First-principles data

Crystal & Space group & System & experiment & Theory & Remark & Highest Γ-point phonon frequency [cm-1] \\
\hline
zinc-blende CdTe & F-43m & +1% uniaxial strain along [111], other dimensions held & unstrained CdTe (F-43m): highest zone-centre phonon 141 cm⁻¹ (Raman scattering) & PBEsol & without LO-TO splitting & 139 \\
Cu$_{2}$CdTiS$_{4}$ & I$\bar{4}$2m & under biaxial strain of -0.75% in the (110) plane & - & PET-MAD-S 1.6 (machine-learned potential) & without LO-TO splitting & 401 \\